Computed values

We ran RPBE on LiRbClBr (R3m, rhombohedral) and found that its calculated direct band gap is 4.466 eV.
Experiment gives MgCl2 (R-3m) a band gap of 9.2 eV. When MgCl2 (Pmma) is calculated with GW (G₀W₀@PBE), the calculated direct band gap is 7.054 eV.
We ran HSE06 on Ti2SrPbO6 (Amm2, orthorhombic) (same cell size and shape as BaSrTi2O6) and found that its calculated direct band gap is 3.816 eV.
We ran HSE06@PBE on ordered Si0.25Ge0.75O2 (C2, monoclinic) (-0.8% biaxial strain parallel to (010)) and found that its calculated direct band gap is 5.507 eV.
In experiments on LuPO4 (I41/amd), the band gap is 8.27 eV (approximate value). When LuPO4 (P21/c) is calculated with HSE06@PBE, the calculated direct band gap is 7.706 eV.
When Si2CO6 (C222, orthorhombic) is calculated with r2SCAN+D3(BJ), the calculated direct band gap is 6.731 eV.
In experiments on In0.5Al0.5P (zincblende random alloy, F-43m), the smallest direct gap is 2.6 eV (film, low-temperature optical absorption). We ran r2SCAN on ordered In0.5Al0.5P (P-4m2, tetragonal) (biaxially strained by +1.6% in the (001) plane, cell otherwise fixed) and found that its calculated direct band gap is 2.032 eV.
When ZrGeO4 (zirconium germanate) (Pmn21, orthorhombic) is calculated with AM05, the calculated direct band gap is 1.791 eV.
We ran HSE06 on Hg2Mg4Se5Te (P3m1) and found that its calculated direct band gap is 0.583 eV.
We ran HSE06@PBE on ZrPtS4 (P2/m) (+2.4% uniaxial strain along [010], other dimensions held) (remark: doubtful: the step to a band edge, which was taken from another method's bands, may not hold here) and found that its calculated direct band gap is 1.738 eV.
In experiments on unstrained GaN (sphalerite, F-43m), the band gap is 3.27 eV. When zinc-blende gallium(III) nitride (F-43m, cubic) (+1.2% biaxial strain parallel to (110)) is calculated with GW (G₀W₀@PBE), the calculated direct band gap is 2.654 eV.
When In2AlSc5N8 (P2, monoclinic) (-2.25% biaxial strain parallel to (001)) is calculated with HSE06, the calculated direct band gap is 2.457 eV.